Calculated properties

PET-OMat-S (machine-learned potential) gives Cr2Co3Ni3 (Fmmm) a formation energy from the elements of 0.0 eV/atom. hybrid DFT (HSE06) gives BaSO4 (Pnma) a mean atomic volume of 15 Å³ per atom. Measurements on it find a volume of 14.44 Å³/atom (293 K, diffraction). EAM (force field) predicts that FeCo4Pd3Pt3Cu (Pm) has a mean atomic volume of 13 Å³ per atom. HISS predicts that Mn substituting for Mg in Mg3Ru3Ga2B (P31m) (1 in 9) has a D(E) averaged from about 0.4 eV below to about 0.4 eV above EF of 0.258 states/eV per atom, a spin polarization around the Fermi energy of 5.03 %, a net spin magnetisation per cell of 4.569 Bohr magnetons and a largest on-site spin moment of 4.196 Bohr magnetons. DFT (r2SCAN) predicts that AgAl (Pmmn) has an a-axis length of 2.902 Å, a cell length b of 4.718 Å, a unit-cell edge length c of 4.761 Å, a calculated density of 6.872 g/cm^3, a mean nearest-neighbour distance of 2.748 Å and a smallest interatomic separation of 2.748 Å. hybrid DFT (HSE06) predicts that the (010) surface of Mg2NiGa3 (Cmcm) (4.2 Å thick) (remark: doubtful: it includes the strain energy of another functional's geometry) has a specific surface energy of 1.2 J m⁻². DFT (r2SCAN) gives the (001) surface of Hf5TaRu6 (Immm) (20.3 Å thick) a mean nearest-neighbour distance of 2.721 Å, a film thickness t from the outermost nuclear positions of 18.33 Å and a smallest interatomic separation of 2.544 Å. rev-vdW-DF2 gives neutral V_{Ba} (13-fold site) in Ba5Bi2P (P-1) (32-atom host supercell) a D(E) averaged from about 0.4 eV below to about 0.4 eV above EF of 0.401 states/eV per atom. HSE06+D3 predicts that a sheet of ZrS2 (R-3m) (2 layers) has a calculated bandgap of 1.9 eV. Experimentally, bulk ZrS2 (phase not stated) has a band gap of 1.68 eV (indirect). PET-OMat-S (machine-learned potential) predicts that Y2CoInGa (Cm) has a shear modulus (VRH average) of 21.69 GPa, a VRH-averaged elastic modulus E of 58.73 GPa, a max. Γ phonon freq. (computed cell) of 207.6 cm^-1, a Poisson's ratio νH in the Hill approximation of 0.354, a longitudinal wave velocity of the polycrystalline aggregate of 3.898 km s⁻¹ and an isotropic aggregate VS of 1.853 km s⁻¹. DFT (PBEsol) predicts that the (100) surface of HoAu2 (I4/mmm) (3.7 Å thick) has a mean nearest-neighbour distance of 2.853 Å, a film thickness t from the outermost nuclear positions of 2.223 Å and a smallest interatomic separation of 2.853 Å. r2SCAN+D4 gives the (010) surface of Ba2SiO2S2 (P2_1/m) (15.1 Å thick) (remark: doubtful: the cell isn't fully relaxed) an IP of 5.7 eV. DFT (PBEsol) predicts that the (110) surface of BeCN2 (I-42d) (10.9 Å film) has an IP of 6.6 eV. DFT (PBEsol) gives Au substituting for Pt in PtCoO2 (R-3m) (1 in 7) a substitutional energy of 0.9 eV. hybrid DFT (HSE06) gives ordered Sn2.5Si0.5N4 (Pm) an effective mass of electrons of 0.20 m_0. PBEsol+D3(BJ) gives a sheet of NaCN4H3O (Pmma) (1 layer) an electron affinity of 1.3 eV. DFT (r2SCAN) predicts that Ta_{Zn} in zinc metasilicate ilmenite (1-in-8 replacement) has a net spin magnetisation per cell of 3 Bohr magnetons. DFT (PBEsol) gives the (110) surface of TiTaWAl (P4mm) (11.5 Å thick) a work function Φ of 4.9 eV. r2SCAN+D3(BJ) gives Re substituting for Si (site 2 of 2) in SiSe2 (P21/c) (1 in 8) a net spin magnetisation per cell of 1 Bohr magnetons and a largest on-site spin moment of 0.569 Bohr magnetons. DFT (PBEsol) gives TlCrOsO6 (P312) a bulk modulus B0 of 46 GPa. DFT (r2SCAN) predicts that the (010) surface of ZrTiSiGe (Pm) (16.6 Å thick) has a calculated bandgap of 0.0 eV. PBEsol+D3(BJ) predicts that neutral Na_{Li} in NaLi2Sb (Fm-3m) (32-atom simulation cell, with respect to the elemental phases) (remark: doubtful: it includes the strain energy of another functional's geometry) has an energy of formation of 0.4 eV. DFT-LDA gives the (110) surface of Ba2Bi2S5 (C2/m) (9.7 Å thick) (remark: doubtful: it includes the strain energy of another functional's geometry) a specific surface energy of 0.5 J m⁻². DFT (PBEsol) predicts that TiSi3O8 (P2/m) has a calculated largest energy gap near the Fermi level of 1.185 eV and a calculated gap between the highest occupied and lowest unoccupied levels of 1.185 eV.